Calculated properties

- Ca5Sr4Ba4 [P-1], neutral Ca-on-Ba antisite, vs. pure elements, 26 atoms/cell: r2SCAN+SOC (remark: doubtful: it includes the strain energy of another functional's geometry) formation energy -0.01 eV
- Cu4Au5Ge [P4/mmm], (110)-oriented surface, film thickness 4.4 Å: PBEsol surface energy 1.13 J/m²
- SnAlFe6 [P4/mmm]: PBEsol lattice constant a 4.046 Å, lattice constant c 5.918 Å
- BiMoF6 [R-3], neutral Bi vacancy defect, 32-site supercell: r²SCAN net spin moment of the cell 9 μB, largest spin moment on one atom 1.981 μB
- NiHf3Ge2 [Pnma]: PBEsol bulk modulus 148 GPa
- Pd2GdSi [Pnma], (100)-oriented surface, film thickness 3.7 Å: PBEsol+DMFT (remark: 4f levels left out) calculated band gap 0.00 eV
- CoBa2B2O6 [C2/m], (100)-oriented surface, film thickness 4.2 Å: r²SCAN (remark: not the ground state) electron affinity 1.46 eV
- Mo2FeRbO8 [P-3]: r²SCAN (remark: not the ground state) largest spin moment on one atom 4.145 μB [measured: ordered moment 3.9 μB (for Fe)]
- SnMnTl2Te4 [I-42m], (100)-oriented surface, film thickness 4.2 Å: HISS (remark: not the ground state) ionization potential 5.66 eV
- Y2ZnAl [P4/mmm], neutral Y vacancy, 32-atom cell, from the pure elements: r2SCAN+SOC (remark: doubtful: it includes the strain energy of another functional's geometry) formation energy 2.34 eV
- Ga5InTeSe5, neutral Ga vacancy defect (site 4 of 5) in a sheet, vs. pure elements, 36 atoms/cell: PBEsol formation energy 3.06 eV
- V4Cu3NaO12 [Im-3], Zn replacing Cu, 1/6 substitution: r²SCAN lattice constant a 7.218 Å, mean distance from the doped site to its 4 nearest neighbours 1.996 Å, change in volume per atom 0.413 %
- α-ThSi2-type LaGe2 [I4_1/amd]: r2SCAN+SOC density of states within about 0.4 eV of the Fermi level 0.428 states/eV per atom
- Rh6In3B2Sn2 [P-62m], neutral Rh vacancy defect, 26-site supercell: optB88-vdW density of states within about 0.4 eV of the Fermi level 0.372 states/eV per atom
- L12 CrPt3 [Pm-3m], Sn substituting for Cr, 1 in 8: r²SCAN (remark: doubtful) net spin moment of the cell 21.81 μB
- NbZrLaN3 [P2_1/m], (010)-oriented surface, film thickness 9.9 Å: PET-OMAD-S (machine-learned potential) surface energy 1.80 J/m²